Lu₃Ru₂Al in P4/mmm by DFT-PBEsol → E_f -0.44 eV/atom
Y2Fe3RuGe4 in C222 by MACE-MPA-0 (machine-learned potential) → E_f -0.50 eV/atom
Fe₂C in I4/mcm, under 4 GPa pressure by BLYP → total magnetic moment per atom 1.14 Bohr magnetons per atom; vs lab value: Fe2C (χ, C2/c) at ambient pressure: saturation moment per atom 1.17 μB
C₄H₁₂I₄N₂ in P1̄ by PBEsol+D3(BJ) (remark: doubtful) → electron effective mass 1.18 m_e
Co₃Pd in P6̄m2, in the Co₃Ni lattice by DFT-r2SCAN → total magnetic moment per atom 1.38 Bohr magnetons per atom
Hg₂Zn₂S₃Te in R3m by DFT-r2SCAN → crystallographic density D_x 6.341 g/cc, mean nearest-neighbour distance 2.446 angstrom, a-axis lattice constant 4.084 angstrom, c-axis length 41.11 angstrom, ⟨d⟩ from the Hg site to its 4 NNs 2.660 angstrom
SnBrI in Pnma by r²SCAN+rVV10 → longest I bond length in the first coordination shell 3.071 angstrom
TlIn4I5 in R-3m by WC (remark: doubtful) → hole effective mass m_h* harmonically averaged over directions 0.207 m_e
C₄H₆N₂O₄ in P1̄, under 1 GPa pressure by r²SCAN+D3(BJ) → mean atomic volume 8.3 Å^3/atom; vs lab value: C4H6N2O4 (P-1) at ambient pressure: volume 9.08 Å³/atom (150 K, diffraction)
GeSiC in Ima2 by r²SCAN+D3(BJ) → mean atomic volume 13.4 Å^3/atom
Pb₂BiNbO₆ in R3 by HLE17 → electron effective mass 2.05 m_e
Bi₆O₈Se in R3̄ by HLE16 (remark: doubtful) → hole effective mass m_h* harmonically averaged over directions 2.171 m_e
C₇H₅P in Pc by DFT (LDA) → calculated E_g^dir 3.238 eV
Gd₂CN₂O₂ in P3̄m1, biaxially strained by +0.8% in the (0001) plane by DFT-HSE06 → calculated E_gap 4.94 eV
Ca₃LaRh₄Sn₈ in Cm by HISS → mean atomic volume 22.1 Å^3/atom
YbFe₂Ge₂ in I4/mmm, ferromagnetic order by DFT-r2SCAN (remark: doubtful) → total magnetic moment per atom 1.03 Bohr magnetons per atom
Hf3Ta4TiSi4 in Amm2 by DFT-PBEsol → density of states within about 0.4 eV of the Fermi energy 0.537 states/eV per atom
MgSc₂Fe in P4/mmm by DFT-HSE06 (remark: doubtful: differences from other cells or methods may come from unequal k-meshes, smearings or other settings) → single-crystal elastic constant C44 73.49 GPa
FeNi₃ in I4/mmm, in the FePd₃ lattice by DFT-r2SCAN → calculated E_gap 0.00 eV
MnFePdNi9 in P4mm by PET-OMat-S (machine-learned potential) → lowest optical phonon frequency at Γ (imaginary shown as negative) 102.2 cm-1
post-aragonite CaCO3 in Pmmn by MACE-MPA-0 (machine-learned potential) → E_f -2.29 eV/atom; vs lab value: CaCO3 (phase not stated): formation enthalpy -1207.1 kJ/mol (298 K, polymorph not named, listed separately from calcite)
Cs₂LiRhF₆ in Fm3̄m, in the Rb₂LiRhF₆ lattice by r²SCANh → onset energy of strong light absorption (abs. coeff. 10/μm) 6.887 eV, 589 nm reflectivity 6.596 %, real refractive index (589 nm) 1.691, extinction coefficient k at 589 nm 0.000, real refractive index (193 nm) 2.040, extinction coefficient k at 193 nm 0.073
Zr₂MnCu in Immm, biaxially strained by +3% in the (001) plane by MACE-MPA-0 (machine-learned potential) → E_strained − E_unstrained 15.31 meV per atom, ⟨σ_∥⟩ (tension positive) 4.545 GPa
La₂Rh₃Zn in R3̄m by DFT-HSE06 → calculated E_gap 0.00 eV